We ran PBEsol on NiAg3 [Pm-3m, No. 221] and found that its directionally averaged bare plasma frequency is 5.723 eV, its direction-averaged ρλ is 9.360 10⁻¹⁶ Ω m² and its enthalpy of mixing ΔH_mix with respect to pure Fm-3m nickel and Fm-3m silver is 181.5 meV per atom.
When CoAl [R-3m] is calculated with PBE, the directionally averaged bare plasma frequency is 3.968 eV, the Drude plasma frequency for light polarized in the basal plane is 3.998 eV, the ωp ∥ c is 3.906 eV, the direction-averaged ρλ is 17.19 10⁻¹⁶ Ω m², the ρλ perpendicular to the c-axis is 16.99 10⁻¹⁶ Ω m² and the ρλ product along [001] is 17.59 10⁻¹⁶ Ω m².
We ran SCAN on PtAu [P4/mmm, No. 123] and found that its directionally averaged bare plasma frequency is 7.107 eV, its Drude plasma frequency for light polarized in the basal plane is 7.318 eV, its ωp ∥ c is 6.665 eV, its direction-averaged ρλ is 7.266 10⁻¹⁶ Ω m², its ρλ perpendicular to the c-axis is 6.644 10⁻¹⁶ Ω m² and its ρλ product along [001] is 8.939 10⁻¹⁶ Ω m².
Measurements on Pb (Fm-3m) find a plasma energy of 7.36 eV (Drude fit by eye to infrared optical constants). When fcc lead is calculated with PBEsol, the directionally averaged bare plasma frequency is 9.431 eV and the direction-averaged ρλ is 8.029 10⁻¹⁶ Ω m².
Experimentally, Pd (Fm-3m) has a plasma energy of 5.67 eV (from infrared Drude fit, optical). When Pd [Fm-3m] is calculated with PBEsol, the directionally averaged bare plasma frequency is 7.485 eV and the direction-averaged ρλ is 4.071 10⁻¹⁶ Ω m².